Simulation summary

1. CsCdAuS₂ (space group Cmme, #67), geometry optimized at the r²SCAN+rVV10 level: hybrid DFT (HSE06) theoretical band gap Eg 3.09 eV; vs measured: CsCdAuS2 (phase not stated): band gap = 3.0 eV
2. perovskite CaSnO₃: MS2 theoretical band gap Eg 2.79 eV; vs measured: optical gap = 4.44 eV (perovskite)
3. matlockite-type BaClF (space group P4/nmm, #129): hybrid DFT (HSE06) theoretical band gap Eg 6.84 eV
4. chalcopyrite AgGaSe2 (space group I-42d): PBE0 theoretical band gap Eg 2.01 eV; vs measured: band gap = 1.77 eV (optical transmission edge)
5. calcite-type FeBO₃, structure optimized with r2SCAN+U: PBEsol+DMFT at 600 K, paramagnetic theoretical band gap Eg 4.70 eV
6. chalcopyrite LiGaTe₂: B3LYP theoretical band gap Eg 2.61 eV; vs measured: band gap = 2.31 eV (chalcopyrite)
7. Cs₂ZnGe₃Se₈ (space group P2₁2₁2₁, #19): BEEF-vdW theoretical band gap Eg 1.39 eV; vs measured: band gap = 2.31 eV (orthorhombic)
8. SrMgSnSe₄ (space group Fdd2, #43): HSE06, corrected for spin-orbit coupling theoretical band gap Eg 2.76 eV; vs measured: SrMgSnSe4 (orthorhombic): band gap = 1.8 eV
9. Be2SiO4 (space group R-3): DFT-LDA theoretical band gap Eg 5.96 eV; vs measured: band gap = 8.5 eV (single crystal, 300 K, estimate from VUV reflection and luminescence excitation spectra)
10. K2NiF4-type Sr₂RuO₄: r2SCAN+rVV10 theoretical band gap Eg 0.00 eV
11. Tm₂CdS₄ thiospinel, at the r²SCAN equilibrium geometry: G₀W₀@r2SCAN (remark: 4f levels left out) theoretical band gap Eg 2.80 eV; vs measured: band gap = 2.4 eV (spinel)
12. Fe₂B₂O₅ (space group P-1, #2): r2SCANh theoretical band gap Eg 2.47 eV; vs measured: band gap = 3.6 eV (absorption edge from diffuse reflectance)
13. wurtzite-stannite Cu₂CdGeS₄, at the r²SCAN equilibrium geometry: PBEsol with ACBN0's U's theoretical band gap Eg 1.17 eV; vs measured: band gap = 2.05 eV (orthorhombic wurtzite-like, quoted from earlier experiment)
14. Ta₂NiS₅ (space group Cmcm, #63), geometry optimized at the r²SCAN+rVV10 level: hybrid DFT (HSE06) theoretical band gap Eg 0.43 eV; vs measured: band gap = 0.3 eV (single crystal, 15 K, electronic Raman scattering)
15. Zn₂MoO₄(SeO₃) (space group P2₁, #4), at the r²SCAN equilibrium geometry: QSGW with the vertex theoretical band gap Eg 7.03 eV
16. SrGe₂ (space group P-3m1, #164): r2SCAN+D4 theoretical band gap Eg 0.00 eV
17. 1T-ZrS₂: SCAN theoretical band gap Eg 1.37 eV; vs measured: band gap = 1.78 eV (single crystal, optical absorption)
18. olivine LiNiPO₄: r2SCAN+U theoretical band gap Eg 4.31 eV; vs measured: optical gap = 5.1 eV (powder, main absorption edge in diffuse reflectance)
19. Cs₂HgCl₄ (space group Pnma, #62): HSE06, corrected for spin-orbit coupling theoretical band gap Eg 4.41 eV
20. alpha-MnS: PBE0 theoretical band gap Eg 3.66 eV
21. KOH (space group P21/c): HSEsol theoretical band gap Eg 5.62 eV
22. skutterudite IrAs₃: HSEsol theoretical band gap Eg 0.74 eV
23. K3Nb2AsSe11 (space group Cc), on the r2SCAN+rVV10 structure: CAM-B3LYP theoretical band gap Eg 4.59 eV
24. tetragonal ZrO₂, at the r²SCAN equilibrium geometry: G₀W₀@r2SCAN theoretical band gap Eg 6.06 eV; vs measured: band gap = 5.8 eV (tetragonal)